Calculated properties

compound & symmetry & system & method & remark & result & lab value \\
\hline
MgZnHgTe3 & Imm2 & -1% (001) biaxial strain & r²SCAN & - & a 4.460 Å; lattice parameter b 4.476 Å; c-axis lattice parameter 19.41 Å; density ρ 5.770 g cm⁻³; mean nearest-neighbour (NN) spacing 2.729 Å; min. Hg–1NN distance 2.822 Å & - \\
NbTiCSi & P4/mmm & at a pressure of 1.5 GPa & GGA-PBE & - & a 3.337 Å; c-axis lattice parameter 4.878 Å; density ρ 5.527 g cm⁻³; mean nearest-neighbour (NN) spacing 2.360 Å; min. Si–1NN distance 2.360 Å; maximum first-shell bond length around silicon 2.439 Å & - \\
TiCoBi & F-43m & - & r²SCAN & - & density ρ 9.764 g cm⁻³; mean nearest-neighbour (NN) spacing 2.593 Å; a 5.989 Å; mean distance d_avg of the 4 nearest atoms from the Ti site 2.593 Å & - \\
In2GeHfO7 & Cm & - & HSE06@PBE & - & calculated min. direct gap 4.138 eV & - \\
cubic GeTiO3 & - & - & r²SCAN & - & VRH Poisson's ratio 0.300; polycrystalline longitudinal sound velocity 8.094 km/s; polycrystalline shear wave velocity 4.324 km/s; Debye temperature from elastic constants 638.1 K & - \\
Pb2MnB2O6 & P21/c & - & PBE+U & - & magnetic moment 0.0 μB/atom & - \\
Ba2RuNbO6 & P4/mmm & +2.4% (110) biaxial strain & GGA-PBE & - & magnetic moment 0.1 μB/atom & - \\
GeSi2 & C2/m & - & Tersoff (force field) & without LO-TO splitting & highest Γ-point phonon frequency 532 cm^-1 & - \\
Hg3S2Te & I4/mmm & - & GGA-PBE & - & enthalpy of formation 0.1 eV per atom & - \\
ZrNbP & Pnma & -1.2% (001) biaxial strain & PET-MAD-S 1.6 (machine-learned potential) & - & energy relative to the unstrained structure 4.902 meV per atom; ⟨σ_∥⟩ (tension positive) -3.900 GPa & - \\
Pd2GaAl3 & Fmm2 & - & GGA-PBEsol & - & density ρ 6.294 g cm⁻³; mean nearest-neighbour (NN) spacing 2.606 Å; a 5.297 Å; lattice parameter b 8.527 Å; c-axis lattice parameter 8.492 Å; mean distance d_avg of the 15 nearest atoms from the Ga site 3.019 Å & - \\
cobaltous chromate (CoCrO4) & Pnma & [001]–[100] shear strain: +4.5% & GGA-PBEsol & - & max. atomic spin moment m_s 0.639 μ_B; energy relative to the unstrained structure 3.738 meV per atom; shearing stress 2.584 GPa & - \\
CoNi2Al3 & P4/mmm & - & GGA-PBEsol & - & a 2.857 Å; c-axis lattice parameter 17.12 Å; density ρ 6.112 g cm⁻³; mean nearest-neighbour (NN) spacing 2.468 Å; min. Al–1NN distance 2.454 Å; maximum first-shell bond length around aluminum 2.884 Å & - \\
MnPS3 & C2/m & +1.5% biaxial strain in the (001) plane & rev-vdW-DF2 & - & a 6.083 Å; lattice parameter b 10.55 Å; c-axis lattice parameter 6.665 Å; density ρ 2.963 g cm⁻³; mean nearest-neighbour (NN) spacing 2.159 Å; min. S–1NN distance 2.051 Å & MnPS3 (C2/m): a = 6.083, b = 10.534, c = 6.801 Å (powder XRD refinement, on the paper's own axes) \\
HfRu5N6 & P-6m2 & - & WC & - & average DOS within approximately ±0.4 eV of the Fermi level 0.465 states/eV per atom & - \\
PtNi3Sn2Si2 & Pm & - & GGA-PBE & - & enthalpy of formation -0.4 eV per atom & - \\